Q: What does DFT-LDA give for HfCl4 (P2/c, No. 13) (+1% uniaxial strain along [001]) (remark: doubtful: the differences between the cells may be largely numerical noise or rounding)?
A: The effective mass of electrons is 2.62 mₑ.

Task: estimate the HSE06@PBE result for ordered Cd0.75Zn0.25S (P-43m, No. 215).
Answer: calculated VBM–CBM gap 2.31 eV

Q: What does DFT (PBEsol) give for Cd2SiMoO7 (Cm, No. 8) (-1% uniaxial strain along [010])?
A: The energy difference ΔE with respect to the unstrained lattice is 0.267 meV atom⁻¹ and the uniaxial stress (+ tensile, − compressive) is -0.489 GPa.

Task: estimate the DFT (PBE) result for Sc (Fm-3m, No. 225).
Answer: density of states within about 0.2 eV of the Fermi energy 1.989 states/eV per atom, average Fermi velocity 2.545 10⁵ m/s and energy relative to hcp 48.18 meV atom⁻¹

Q: What does DFT-LDA give for VNbSe4 (P-6m2, No. 187) (+1.6% biaxial strain in the (0001) plane)?
A: The net magnetization is 0.14 μB/atom.

Q: What does PET-OMat-S (machine-learned potential) give for CaMnAsBi (I4/mmm, No. 139)?
A: The formation energy per atom is -0.44 eV per atom.

Task: estimate the r2SCAN meta-GGA result for B1 ScN.
Answer: bulk modulus B0 214 GPa
Measurements on it find a bulk modulus of 221 GPa (powder, synchrotron XRD in a diamond anvil cell to 53.9 GPa).

Task: estimate the HSEsol result for ordered Hf0.25Zr0.75O2 (I-42m, No. 121).
Answer: calculated VBM–CBM gap 5.77 eV

Q: What does PET-OMat-S (machine-learned potential) give for CaCo2CO (Fmmm, No. 69) (remark: doubtful: it relaxed to a cell whose proportions differ from the given one's by over 8%; without LO-TO splitting)?
A: The highest phonon wavenumber at q = 0 (without LO–TO splitting) is 877 cm-1.

Task: estimate the MACE-MPA-0 (machine-learned potential) result for SnHfS4 (Cmmm, No. 65).
Answer: mean atomic volume 23.0 A^3/atom

Q: What does GFN1-xTB (tight binding) give for ordered Sn0.375Si0.625 (P3m1, No. 156) (remark: without LO-TO splitting)?
A: The highest phonon wavenumber at q = 0 (without LO–TO splitting) is 485 cm-1.

Q: What does DFT (PBEsol) give for MoPdSi (F-43m, No. 216)?
A: The net magnetization is 0.54 μB/atom.

Q: What does BLYP give for cubic Ag2O (-1.5% biaxial strain in the (001) plane) (remark: without LO-TO splitting)?
A: The highest phonon wavenumber at q = 0 (without LO–TO splitting) is 491 cm-1.
As measured, unstrained Ag2O (Pn-3m) has a highest zone-centre phonon of 540 cm⁻¹ (powder, 300 K, far-infrared absorption).

Q: What does rev-vdW-DF2 give for MgGe2SnTe5 (P3m1, No. 156) (-1.5% uniaxial strain along [0001])?
A: The density of states within about 0.2 eV of the Fermi energy is 0.583 states/eV per atom, the energy difference ΔE with respect to the unstrained lattice is 0.642 meV atom⁻¹ and the uniaxial stress (+ tensile, − compressive) is -0.552 GPa.

Task: estimate the HSE06@PBE result for GaAl2N3 (Immm, No. 71) (-1% biaxial strain in the (001) plane).
Answer: calculated smallest direct gap 3.922 eV
When GaAl2N3 (alloy, P63mc) is measured, the band gap is 4.87 eV (film, optical transmittance and reflectance).

Q: What does SevenNet-0 (machine-learned potential) give for EuZn2PAs (P3m1, No. 156)?
A: The formation energy per atom is -0.73 eV per atom.